formula; space group; functional; result; lab value
monoclinic lanthanum calcium oxoborate (Ca4LaO(BO3)3); Cm; rVV10; "isotropic shear modulus 39.7 GPa; isotropic Young's modulus 105 GPa; isotropic Poisson's ratio 0.324; elastic constant C11 154 GPa; elastic constant C12 66.3 GPa; elastic constant C13 82.4 GPa"; -
A15 Mo3Ga; -; DFT-PBE; formation energy -0.16 eV/atom; formation enthalpy = -66.4 kJ/mol, or -0.172 eV/atom (powder, high-temperature direct synthesis calorimetry)